DFT results

* Zr2Zn2GaSn in P-6m2: r²SCAN formation energy -0.4 eV atom⁻¹
* RbCdYF6 in P312: SevenNet-0 (machine-learned potential) (remark: without LO-TO splitting) highest optical phonon frequency at Γ 426 cm⁻¹
* Ti₂NbAl₅ in Pmmm: PBEsol Debye characteristic temperature from elastic data 579.9 K
* AgAlS2 in P3m1, +1% biaxial strain in the (10-10) plane: LDA lowest optical phonon frequency at Γ (imaginary shown as negative) 48.14 cm⁻¹
* NiAs-type SnCu: r²SCAN a 4.138 angstrom, length of lattice vector c 5.013 angstrom, ρ_calc 8.141 g/cm3, ⟨dNN⟩ 2.602 angstrom, shortest Sn nearest-neighbor distance 2.698 angstrom; vs experiment: a = 4.198, c = 5.096 Å (NiAs type)
* CaAg4P2 in Cmmm, +0.8% biaxial strain in the (001) plane: vdW-DF-C09 volume 18 Å^3/atom
* Ga₇NAs₆ in I4̄m2: r²SCAN (remark: without LO-TO splitting) highest optical phonon frequency at Γ 421 cm⁻¹
* CaZnSn in P6₃/mmc, lattice parameters set to BaZnSn values: HSE06 calculated energy band gap 0.0 eV
* HgMgSe₂ in P3m1: PBEsol (remark: doubtful: the gap is so narrow that the bands may be crossed or inverted) calculated energy band gap 0.1 eV
* BaPdZn₂Si in I4mm: vdW-DF3-opt2 formation energy -0.4 eV atom⁻¹
* Sn₄PbSe₅ in I4/m, under an applied pressure of 4 GPa: LDA volume 24 Å^3/atom
* RuSi₂ in I4/mcm: LDA calculated energy band gap 0.0 eV
* silicon carbide in Cmmm, under an applied pressure of 6 GPa: rev-vdW-DF2 volume 14 Å^3/atom; vs experiment: SiC (R3m) at ambient pressure: volume = 10.33 Å³/atom (diffraction)
* TiNiSb in P63mc: PET-OMat-S (machine-learned potential) (remark: without LO-TO splitting) highest optical phonon frequency at Γ 235 cm⁻¹
* CsInSe₂ in C2/c: r²SCAN highest phonon frequency at q = 0 for the cell used in the calculation 240.9 cm⁻¹
* Y₃CoZn₂ in P4/mmm: HSE06 elastic modulus C13 45.09 GPa, elastic modulus C33 96.37 GPa, elastic modulus C44 52.13 GPa, largest local magnetic moment (spin contribution) 1.734 μ_B, VRH Poisson's ratio 0.233, longitudinal sound velocity vl (polycrystalline) 4.540 km s⁻¹